compound, symmetry, case, method, theoretical electronic band gap [eV], experimental value
BaCa2Au2, Cmc21, "(110) surface, 8.3 Å film", r2SCAN, 0.0, -
Au8Sb, -, "(110) surface slab, thickness ≈ 13 Å, Ag substituted for the outermost Au", HISS, 0.0, -
V8Mo (100), "I4/mmm, #139", d_slab = 13.4 Å, PBEsol, 0.0, -
WRh3 (001), "Pmmn, #59", d_slab = 14.2 Å, HSE06, 0.0, -
CeRh3B, Pm-3m, -, PBEsol+SOC, 0.0, "band gap = 0 eV (a metal, no gap)"
ordered Hg0.4Zn0.6Se0.4S0.4Te0.2, "Pm, #6", -, HSE06, 0.7, -
PtPd2Te3Se3, R3, -, vdW-DF3-opt1, 0.0, -
YIn6 (100), "P4/nbm, #125", d_slab = 9.8 Å, r2SCAN, 0.0, -
BaGaGeSb3, "P2_1/m, #11", -, r2SCAN, 0.0, -
Co2AgSn4 (0001), "R-3m, #166", d_slab = 9.0 Å, PBEsol+DMFT, 0.0, -
NbWO4 (110), "I4_1md, #109", d_slab = 7.3 Å, HISS, 0.0, -
ordered Sn0.2Ge0.8Se0.4Te0.6, "R3m, #160", -, HSE06, 0.3, -
HfTi2C, Cmmm, "(100) surface, 6.9 Å film", PBEsol+DMFT, 0.0, -
LaRuSi2, "P2_1/m, #11", -, HISS+SOC, 0.0, -
Ba6Pt2Au, P-31m, "(10-10) surface, 13.7 Å film", PBEsol, 0.0, -
Ti2MoAl3, -, "(100) surface slab, ca. 8 Å thick, in the ordered crystal's own setting, outermost Al sites occupied by Ge", HSE06, 0.0, -
Cs2BaCd2Te4 (010), "C2/m, #12", d_slab = 9.4 Å, HSE06, 1.8, -
ordered Sr0.5Ca0.5Si2, "I-4m2, #119", -, optB86b-vdW, 0.0, -
RbMnP, "P4/nmm, #129", -, r2SCAN, 0.0, -
SrAg2Te2 (11-20), "P-3m1, #164", d_slab = 13.9 Å, HSE06, 1.9, -
Sr4PbS5 (110), "I4/m, #87", d_slab = 13.3 Å, r2SCAN, 2.8, -
Co5NiAl6, "P2/m, #10", -, r2SCAN+rVV10, 0.0, -
YIr4Ga6, "I-42m, #121", -, r2SCAN+SOC, 0.0, -
Mg2YAg, -, "(110) surface slab, thickness ≈ 7 Å, In substituted for the outermost Mg", HSE06, 0.0, -